DFT results

With r2SCAN+SOC, we obtain for the Mo-Ir-Rh-Cu compound Mo$_4$IrRhCu$_2$ [P4/mmm] (biaxial ε$_∥$ = -4.5%, (001) plane) a theoretical electronic band gap of 0.00 eV.
Calculations on Na$_3$Mn$_2$BiO$_6$ (sodium manganese bismuth oxide) [C2] with SevenNet-0 (machine-learned potential) (remark: without LO-TO splitting) yield a highest optical phonon frequency at Γ of 474 cm⁻¹.
Calculations on epsilon-Cu$_3$Sn [Pmmn] (+2.4% uniaxial deformation along [010]) with PET-OMAD-S (machine-learned potential) yield an energy difference ΔE with respect to the unstrained lattice of 2.423 meV atom⁻¹ and an axial stress under uniaxial loading (tensile positive) of 2.090 GPa.
Calculations on stannite copper zinc silicon sulfide [I-42m] with GW (G0W0@HSE06) yield a theoretical E$_g$^dir of 2.524 eV. As measured, Cu2ZnSiS4 (wurtz-stannite, Pmn21) has a smallest direct gap of 3.32 eV (300 K).
With DFT (PBEsol), we obtain for Ag$_2$AsOF$_5$ [Imm2] a median optical transition energy E$_{med}$ of 9.112 eV.
With HSE06 hybrid DFT, we obtain for NaMnPO$_5$ [P-1] (shear strain of +4.5% between the [001] and [010] directions) a theoretical E$_g$^dir of 2.374 eV and a largest atomic spin magnetic moment of 2.754 Bohr magnetons.
Calculations on the Co-Pd-In compound CoPd$_4$In [Cmmm] with r2SCAN meta-GGA yield a polycrystalline longitudinal sound velocity of 4.564 km/s, a S-wave velocity of the polycrystalline material of 2.142 km/s and a θ$_D$ from the mean sound velocity of 290.0 K.
Calculations on C$_{10}$H$_{10}$Cl$_2$CdN$_6$O$_2$ [P-1] (+2.4% (001) biaxial strain, out-of-plane dimension fixed) with HSE06+D3 yield a theoretical E$_g$^dir of 3.982 eV.
With DFT-LDA, we obtain for KBa$_2$BiO$_5$ (potassium barium bismuth oxide) [Immm] a CBM effective mass of 0.62 m_0.
Calculations on the Ag-Cu-Bi compound AgCu$_2$Bi$_4$ [R-3m] (1.5 GPa) with HSE06 hybrid DFT yield a mean atomic volume of 24.2 Å³ per atom.
With GAM, we obtain for CoNiAl2 [P4/mmm] a density of electronic states g(E) within roughly 0.2 eV on either side of the Fermi level of 0.643 states/eV per atom and an avg. Fermi velocity v$_F$ of 3.345 10⁵ m/s.
With r2SCAN+rVV10, we obtain for the Ti-Fe-Co-In compound Ti$_8$FeCo$_3$In$_4$ [P1] (8 GPa) a mean atomic volume of 15.5 Å³ per atom.
Calculations on the Zr-Pd-Au-In compound ZrPdAuIn [F-43m] (biaxial ε$_∥$ = +2%, (111) plane) with rev-vdW-DF2 yield a mean atomic volume of 19.0 Å³ per atom.
Calculations on C4H7BrINS2 [Cc] with PET-MAD-S 1.6 (machine-learned potential) yield a mean atomic volume of 14.9 Å³ per atom. In experiments on it, the volume is 14.56 Å³/atom (293 K, diffraction).
Calculations on Mn2Rh3Sb [P-3m1] with PET-OMat-S (machine-learned potential) (remark: without LO-TO splitting) yield a highest optical phonon frequency at Γ of 222 cm⁻¹.
Calculations on the Co-Pt-Pd-Ni compound Co$_2$PtPdNi$_4$ [Pmm2] with EAM (force field) yield a mean atomic volume of 11.8 Å³ per atom.
Calculations on HfZrPt12In2 [I4/mmm] (+3% biaxial strain in the (110) plane) with PET-MAD-S 1.6 (machine-learned potential) yield an energy difference ΔE with respect to the unstrained lattice of 20.80 meV atom⁻¹ and an average in-plane normal stress (+ tensile, − compressive) of 6.743 GPa.
Calculations on Ga8P4As3Sb [P3m1] (+2% uniaxial strain along [11-20], other dimensions held) with r2SCAN meta-GGA yield an average nearest-neighbor distance of 2.411 angstrom.
With rVV10, we obtain for V2Se3Te [R3m] a ρ$_{calc}$ of 5.810 g/cm3, an average nearest-neighbor distance of 2.562 angstrom, a cell parameter a of 3.451 angstrom, a lattice parameter c of 38.78 angstrom and an average distance from the V site to its 6 nearest neighbors of 2.582 angstrom.
With SCAN, we obtain for InB$_3$N$_3$P [Amm2] a mean atomic volume of 14.4 Å³ per atom.
With LAK, we obtain for the Ti-Pt-Ni-Ga compound TiPtNiGa [F-43m] a density of electronic states g(E) within roughly 0.2 eV on either side of the Fermi level of 0.767 states/eV per atom and an avg. Fermi velocity v$_F$ of 3.051 10⁵ m/s.
Calculations on V$_6$C$_3$P [R3] with r2SCAN meta-GGA yield a mean atomic volume of 11.1 Å³ per atom.
Calculations on AgInZnSiTe$_4$ [I-4] with PET-MAD-S 1.6 (machine-learned potential) yield a ΔE$_f$ of -0.15 eV atom⁻¹.
Calculations on thiourea (CH$_4$N$_2$S) phase VI [Pnma] (1 GPa) with HSE06+D3 yield a CBM effective mass of 1.76 m_0.